Simulation summary

Cobalt-site palladium in MgCo2P2 (I4/mmm, no. 139) (substituted fraction x = 1/10) was studied in r2SCAN meta-GGA, where its a equals 3.768 Å, its c-axis length equals 9.049 Å, its average distance from the dopant site to its 4 nearest neighbors equals 2.358 Å and its per-atom volume change ΔV/V_0 equals 2.596 %.
Within r2SCAN+rVV10, Mo2VSe2Te4 (P3m1, no. 156) is found to have an a of 3.480 Å and a c-axis length of 21.19 Å.
Ir substituting for Ga in zinc-blende GaN (F-43m) (1 in 16) was studied in r2SCAN meta-GGA, where its a equals 4.517 Å, its average distance from the dopant site to its 4 nearest neighbors equals 2.062 Å and its per-atom volume change ΔV/V_0 equals 1.298 %.
Within r2SCAN meta-GGA, iron-site cobalt in FePt6Cu (P4/mmm, no. 123) (substituted fraction x = 1/4) is found to have an a of 3.878 Å, a c-axis length of 7.719 Å, an average distance from the dopant site to its 12 nearest neighbors of 2.735 Å and a per-atom volume change ΔV/V_0 of -0.191 %.
Sc4AsSb3 (Cmmm) was studied in r2SCAN meta-GGA, where its a equals 8.202 Å, its lattice parameter b equals 11.57 Å and its c-axis length equals 4.076 Å.
ordered Mn2FeGe0.5Si0.5 (P-4m2, no. 115) was studied in r2SCAN meta-GGA (remark: doubtful: the cell may not be fully relaxed), where its a equals 4.057 Å and its c-axis length equals 5.757 Å.
Within r2SCAN meta-GGA, Cl substituting for O (site 4 of 8) in NbWV2O8 (Cm) (1 in 24) is found to have an a of 12.52 Å, a lattice parameter b of 3.911 Å, a c-axis length of 6.660 Å, an average distance from the dopant site to its 4 nearest neighbors of 2.463 Å and a per-atom volume change ΔV/V_0 of 2.738 %.
Within r2SCAN meta-GGA, Ag2CoAlF7 (Imma, no. 74) is found to have an a of 7.201 Å, a lattice parameter b of 10.06 Å and a c-axis length of 7.670 Å. Experimentally, Ag2CoAlF7 (Imma) has a = 7.252, b = 10.16, c = 7.601 Å (powder, on the paper's own axes).